DFT results

Task: estimate the DFT (PBEsol) result for a neutral carbon interstitial defect (C_i) in rhombohedral Ga2Li3 in R-3m, #166 (35-atom supercell, Ga-rich conditions) (remark: doubtful).
Answer: defect formation energy 3.06 eV

Q: What does CHGNet 0.3.0 (machine-learned potential) give for the orthorhombic AlVLi2O4 (100) surface in Pmmn, #59 (film thickness 8.1 Å)?
A: The γ_surf is 0.40 J m⁻².

Q: What does AM05 give for cubic CdAu2Ca in Fm-3m, #225?
A: The average volume per atom is 20.2 A^3/atom.

Task: estimate the DFT (PBE) result for a sheet of monoclinic ordered Cd0.5Zn0.5Cl2 in P2/m, #10 (2 layers thick).
Answer: calculated minimum direct band gap 3.929 eV

Task: estimate the r2SCAN meta-GGA result for a neutral carbon interstitial defect (C_i) in orthorhombic Al8MoTi3 in Amm2, #38 (pure-element reservoirs, 36-atom supercell).
Answer: defect formation energy 0.23 eV

Q: What does r2SCAN+D4 give for a sheet of 4H-cadmium iodide (2 layers thick)?
A: The ionisation energy is 6.62 eV.

Task: estimate the DFT (PBEsol) result for monoclinic Cd4ZnMgO6 in Cm, #8 (remark: doubtful: the gap is so narrow that the bands may be inverted).
Answer: hole effective mass (harmonic mean over directions) 0.240 m_e

Q: What does DFT-LDA give for a sheet of ordered GeTe0.75Se0.25?
A: The heat of formation is 0.04 eV/atom.

Task: estimate the rev-vdW-DF2 result for a sheet of monoclinic ordered Hf0.5Ti0.5NCl in P2_1/m, #11 (1-layer).
Answer: cleaving energy 0.24 J m⁻²

Task: estimate the DFT-LDA result for a neutral vacant sodium site (Va_Na) in monoclinic TiNaKO3 in C2/c, #15 (pure-element reservoirs, 36-atom supercell) (remark: doubtful: it includes the strain energy of another functional's geometry).
Answer: defect formation energy 4.46 eV

Task: estimate the SevenNet-l3i5 (machine-learned potential) result for diamond-cubic germanium.
Answer: average volume per atom 23.8 A^3/atom
Experimentally, it has a volume of 22.63 Å³/atom (298 K, diffraction).

Task: estimate the DFT-LDA result for substitutional lead on the gallium site (Pb_Ga) (3-fold site) in monoclinic Al2Ga2N3As in Cm, #8 (12.5% Pb substitution) (remark: doubtful).
Answer: mean density of states in a window of roughly ±0.4 eV centred on EF 0.087 states/eV per atom

Q: What does WC give for cubic ordered Cd0.75Hg0.25Se in P-43m, #215?
A: The VRH shear modulus G is 12.62 GPa, the isotropic Young's modulus in the Voigt–Reuss–Hill (VRH) scheme is 35.09 GPa, the mixing energy relative to HgSe and CdSe in the F-43m structure is 3.637 meV/atom, the Hill-averaged Poisson ratio is 0.391, the speed of sound (longitudinal, polycrystalline) is 3.370 km s⁻¹ and the polycrystalline shear wave velocity is 1.427 km s⁻¹.

Task: estimate the PW91 result for the hexagonal Hf3As2S3 (10-10) surface in P-62m, #189 (film thickness 12.4 Å).
Answer: work function Φ 4.28 eV

Task: estimate the DFT-LDA result for the orthorhombic Pb2Ga2ZrCa (010) surface in Amm2, #38 (film thickness 8.7 Å).
Answer: mean density of states in a window of roughly ±0.2 eV centred on EF 0.588 states/eV per atom

Q: What does DFT-LDA give for WMo3TeS7 in Pm (remark: doubtful: it includes the strain energy of another functional's geometry)?
A: The mixing energy relative to WMo3Te8 and WMo3S8 in the Pm structure is -15.05 meV/atom.